{"compound": "InAlSbAs", "space_group": "P3m1, trigonal", "method": "DFT (LDA)", "elastic stiffness coefficient c44 [GPa]": 23.10, "Voigt-Reuss-Hill Poisson ratio ν_VRH": 0.285, "calculated Vickers hardness (empirical relation) [GPa]": 4.367, "isotropic aggregate VP [km/s]": 4.370, "transverse sound velocity vt of the polycrystalline aggregate [km/s]": 2.397, "Debye characteristic temperature from elastic data [K]": 262.3}
{"compound": "Pd5Mg", "space_group": "P-62m", "method": "EAM (force field)", "elastic stiffness coefficient c44 [GPa]": 27.96, "Voigt-Reuss-Hill Poisson ratio ν_VRH": 0.397, "isotropic aggregate VP [km/s]": 4.487, "transverse sound velocity vt of the polycrystalline aggregate [km/s]": 1.854, "Debye characteristic temperature from elastic data [K]": 249.7}
{"compound": "hexagonal palladium monotelluride", "method": "MACE-MPA-0 (machine-learned potential)", "elastic stiffness coefficient c44 [GPa]": 14.84, "Voigt-Reuss-Hill Poisson ratio ν_VRH": 0.415, "isotropic aggregate VP [km/s]": 3.542, "transverse sound velocity vt of the polycrystalline aggregate [km/s]": 1.349, "Debye characteristic temperature from elastic data [K]": 161.6, "lab value": "Debye temperature 213 K (NiAs-type hexagonal, single crystal, calorimetric, low-temperature specific heat)"}
{"compound": "Ti4AuZn3", "space_group": "P4/mmm, tetragonal", "method": "SevenNet-l3i5 (machine-learned potential)", "elastic stiffness coefficient c44 [GPa]": 72.66, "Voigt-Reuss-Hill Poisson ratio ν_VRH": 0.369, "isotropic aggregate VP [km/s]": 4.751, "transverse sound velocity vt of the polycrystalline aggregate [km/s]": 2.163, "Debye characteristic temperature from elastic data [K]": 288.3}